DFT results

r2SCAN meta-GGA gives antiperovskite InTi₃N a mean atomic volume of 14.6 Å^3/atom.
DFT-LDA gives KAs₄O₆Br in P6/mmm, no. 191 (on the lattice of KAs4O6Cl) a calculated energy gap of 2.88 eV.
PET-OMat-S+D3(BJ) (machine-learned potential) gives BiInSb2S6 in Cm (at 4 GPa) a mean atomic volume of 22.0 Å^3/atom.
DFT (PBEsol) predicts that Hf2TaNbC4 in Pmm2 has a lowest optical-branch frequency at the BZ center (negative for an imaginary mode) of 119.8 cm^-1, an electron-phonon coupling constant λ of 0.602 and a mean free path of electrons at 300 K of 5.590 nm.
Measurements on unstrained Ni (Fm-3m) find an ordered moment of 0.62 μB (for Ni, neutron scattering). DFT (PBEsol) gives hcp Ni in P6₃/mmc, no. 194 (+4.5% shear strain between [1-100] and [11-20]) an electronic DOS in a window of about ±0.2 eV centered on the Fermi energy of 1.981 states/eV per atom, an average Fermi velocity of 1.990 10⁵ m/s, a spin polarisation near the Fermi level of -82.79 %, a highest spin moment of any atom of 0.673 Bohr magnetons, an E_strain of 7.041 meV/atom and a shearing stress of 4.678 GPa.
PBEsol on HSE06 bands with spin–orbit coupling predicts that ordered In₀.₅Sc₀.₅N in I4̄2d, no. 122 has a spherically averaged electron mobility μn (300 K) of 335.3 cm²/(V s), a basal-plane electron mobility at 300 K of 329.8 cm²/(V s), an electron mobility along the c axis at 300 K of 346.2 cm²/(V s), a 300 K hole mobility μp, avg. over crystal directions of 12.69 cm²/(V s), a μh,ab (300 K) of 13.25 cm²/(V s) and a hole drift mobility μp (∥ c, T = 300 K) of 11.58 cm²/(V s).
HSE06 hybrid DFT predicts that SnRhSr in P4/nmm, no. 129 (+3% uniaxial strain along [110]) has a mean atomic volume of 26.1 Å^3/atom.
In the lab, TaAl (phase not stated) shows a resistivity of 27 μΩ cm. DFT (PBEsol) predicts that TaAl in P4/nmm has a resistivity ρ at 300 K of 22.7 micro-ohm cm.
r2SCAN meta-GGA gives Nb₂ZrCN₂ in I4mm, no. 107 a calculated energy gap of 0.00 eV.
HSE06 hybrid DFT predicts that Mo₃Nb₂Ti in Cmm2, no. 35 has a mean atomic volume of 16.3 Å^3/atom.
r2SCAN meta-GGA predicts that ordered Sr₀.₅Ca₀.₅O in P4/nmm, no. 129 (2 + 2 superlattice) has a density ρ of 4.229 g/cc, a mean nearest-neighbour distance of 2.408 Å, an a of 3.546 Å, a c-axis lattice parameter of 9.972 Å, an average bond length from Sr to its 6 closest atoms of 2.536 Å and an average bond length from Ca to its 6 closest atoms of 2.469 Å.
DFT (PBEsol) predicts that V₃Ti in Cmcm, no. 63 has an electronic DOS in a window of about ±0.2 eV centered on the Fermi energy of 1.693 states/eV per atom.
r2SCAN meta-GGA predicts that Al₃Zn₃Ag₂ in R32, no. 155 has an a of 7.093 Å, a c-axis lattice parameter of 8.692 Å, a density ρ of 6.482 g/cc and a mean nearest-neighbour distance of 2.580 Å.
In experiments on As2Te3 (alpha, monoclinic, C2/m), the highest zone-centre phonon is 200 cm⁻¹ (powder, 300 K, Raman spectroscopy). rVV10 predicts that As₂Te₃ in Pnma, no. 62 (remark: without LO-TO splitting) has a highest optical phonon frequency at Γ of 195 cm^-1.
Measurements on HO (P41212) find a volume of 8.24 Å³/atom (diffraction). MACE-MPA-0+D3(BJ) (machine-learned potential) gives solid hydrogen peroxide (HO) in P4₁2₁2, no. 92 a mean atomic volume of 8.8 Å^3/atom.
PET-OMAD-S (machine-learned potential) predicts that Al₃Mo₃Nb₂TaTi₃ in Cmm2, no. 35 has a mean atomic volume of 16.1 Å^3/atom.